Calculated properties

Sr2Y2CP2 (#194) was studied in r2SCAN, where its magnetic moment equals 0.0 μB/atom.
Nb5O7 (#25) was studied in r2SCAN, where its magnetic moment equals 0.0 μB/atom.
Within r2SCAN, BaNb2Co2As4 (#11) (remark: the magnetic order is undecided) is found to have a magnetic moment of 0.0 μB/atom.
SbICl6 (#12) was studied in optB86b-vdW, where its magnetic moment equals 0.0 μB/atom.
VAs2O5 (#36) was studied in r2SCAN+U, where its magnetic moment equals 0.0 μB/atom.
In experiments on CuSeO3 (Pnma), the saturation moment per atom is 0.16 μB (powder, SQUID magnetometry in 1 T). perovskite cupric selenite was studied in r2SCAN+U+rVV10, where its magnetic moment equals 0.2 μB/atom.
Within r2SCAN, TaMnB2 (#62) is found to have a magnetic moment of 0.0 μB/atom.
CuGaGeP3 (#1) was studied in r2SCAN+rVV10, where its magnetic moment equals 0.0 μB/atom.
KBa3La4V8O24 (#123) was studied in r2SCAN, where its magnetic moment equals 0.0 μB/atom.
copper(I) hexafluoroarsenate (#148) was studied in r2SCAN, where its magnetic moment equals 0.0 μB/atom.
Within r2SCAN, SrP2Se6 (I4/mcm) is found to have a magnetic moment of 0.0 μB/atom.
Within r2SCAN, rubidium auride oxide (#62) is found to have a magnetic moment of 0.0 μB/atom.